Simulation summary

We ran DFT (PBEsol) on potassium yttrium oxide (KYO2) (#166) and found that its calculated minimum direct band gap is 4.017 eV. When Pb2ZrGeO6 (#25) is calculated with r2SCAN meta-GGA, the calculated minimum direct band gap is 2.623 eV. We ran PBE+D3(BJ) on zinc lead tin oxide (ZnPbSn2O6) (#8) and found that its calculated minimum direct band gap is 2.049 eV. When GeSi3O8 (#12) is calculated with PBE+U, the calculated minimum direct band gap is 3.400 eV. We ran DFT (PBEsol) on HfZrO4 (P-4m2) (+3.6% uniaxial strain along [001], other dimensions held) and found that its calculated minimum direct band gap is 4.368 eV. We ran HSEsol on MgHgSeTe (#156) (on the lattice of CdHgSeTe) and found that its calculated minimum direct band gap is 0.591 eV. We ran PBE0@PBE on GeC3 (#25) and found that its calculated minimum direct band gap is 1.964 eV. We ran DFT (PBEsol) on tetragonal BaTiO3 (+1.5% biaxial strain in the (001) plane) and found that its calculated minimum direct band gap is 1.997 eV. In experiments on unstrained BaTiO3 (tetragonal, P4mm), the smallest direct gap is 3.13 eV (single crystal, 298 K, from k^2 extrapolation, optical absorption edge). We ran GW (G0W0@PBE) on wurtzite MgTe (+0.75% biaxial strain in the (0001) plane) and found that its calculated minimum direct band gap is 3.438 eV. In experiments on unstrained MgTe (β, wurtzite, P63mc), the band gap is 3.49 eV (direct). We ran DFT (PBEsol) on lead hafnium tin oxide (Pb2HfSnO6) (#87) and found that its calculated minimum direct band gap is 2.399 eV. We ran DFT-LDA on zinc hafnium fluoride (ZnHfF6) (#225) and found that its calculated minimum direct band gap is 6.498 eV. When Ga2AsP (#8) is calculated with revPBE+D3, the calculated minimum direct band gap is 1.127 eV. Measurements on GaP0.5As0.5 (alloy, F-43m) find a smallest direct gap of 2.04 eV (polycrystal, 1e+17 carriers per cm³, 300 K, electroreflectance). When Zn2SnGeN4 (Pc) is calculated with HSE06@PBE, the calculated minimum direct band gap is 1.974 eV. We ran PBE0@PBE on alpha-BeCl2 (Ibam) and found that its calculated minimum direct band gap is 8.795 eV. When CdSnSi2O6 (#15) (-2.4% biaxial strain in the (001) plane) is calculated with HSE06@PBE, the calculated minimum direct band gap is 4.379 eV. We ran r²SCAN+rVV10 on α-Hg2MoO4 (C2/c) (+0.8% uniaxial strain along [001]) and found that its calculated minimum direct band gap is 1.941 eV. When a sheet of GaTe (+1.5% biaxial strain in its plane) is calculated with HSE06 hybrid DFT, the calculated minimum direct band gap is 2.394 eV. When CdTeMoO6 (#113) (-2.4% biaxial strain in the (001) plane) is calculated with rev-vdW-DF2, the calculated minimum direct band gap is 3.043 eV. When unstrained CdTeMoO6 (tetragonal, P-421m) is measured, the band gap is 3.59 eV. When copper indium gallium oxide (Cu2InGaO4) (#164) is calculated with GW (G0W0@PBE), the calculated minimum direct band gap is 2.339 eV. We ran r²SCAN+D3(BJ) on H4MgZnO4 (#12) (on the lattice of H4MgCdO4) and found that its calculated minimum direct band gap is 3.612 eV. We ran DFT (PBEsol) on gallium aluminum nitride (Ga3AlN4) (#156) (+0.5% biaxial strain in the (10-10) plane) and found that its calculated minimum direct band gap is 2.197 eV. In the lab, Ga3AlN4 (alloy, P63mc) shows a band gap of 3.95 eV (film, 106 nm, 300 K, spectroscopic ellipsometry). When gallium aluminum nitride (GaAlN2) (#156) (+0.75% biaxial strain in the (0001) plane) is calculated with HSE06@PBE, the calculated minimum direct band gap is 3.921 eV. We ran PBE0@PBE on alpha-cristobalite GeO2 (#92) (+1% uniaxial strain along [110]) and found that its calculated minimum direct band gap is 6.071 eV. Measurements on unstrained GeO2 (rutile, P42/mnm) find an optical gap of 5.35 eV (direct-allowed transition). When Li2NbAsO6 (R3) is calculated with HSE06@PBE, the calculated minimum direct band gap is 4.668 eV. When magnesium zinc selenide (MgZnSe2) (#8) (-1.6% biaxial strain in the (100) plane) is calculated with HSE06@PBE, the calculated minimum direct band gap is 2.993 eV. We ran HSE06@PBE on β-Ge3N4 (#176) (+2% biaxial strain in the (0001) plane) and found that its calculated minimum direct band gap is 2.731 eV. We ran RPBE+D3 on CuAu-ordered GaAlAs2 (#115) and found that its calculated minimum direct band gap is 1.057 eV. We ran HSE06@PBE on CsO (Immm) (at 2 GPa) and found that its calculated minimum direct band gap is 3.467 eV. We ran optB88-vdW on niobium chloride (NbCl4) (#12) (at 1 GPa) and found that its calculated minimum direct band gap is 0.979 eV. When tantalum oxide (Ta2O5) (#65) (-1% uniaxial strain along [010]) is calculated with DFT (PBE), the calculated minimum direct band gap is 2.736 eV. Experiment gives unstrained Ta2O5 (Amm2) a band gap of 4.0 eV (powder, diffuse reflectance). When Ga2CS (#160) is calculated with MS2, the calculated minimum direct band gap is 1.397 eV. We ran HSE06 hybrid DFT on Mg2SSe (#156) and found that its calculated minimum direct band gap is 3.889 eV.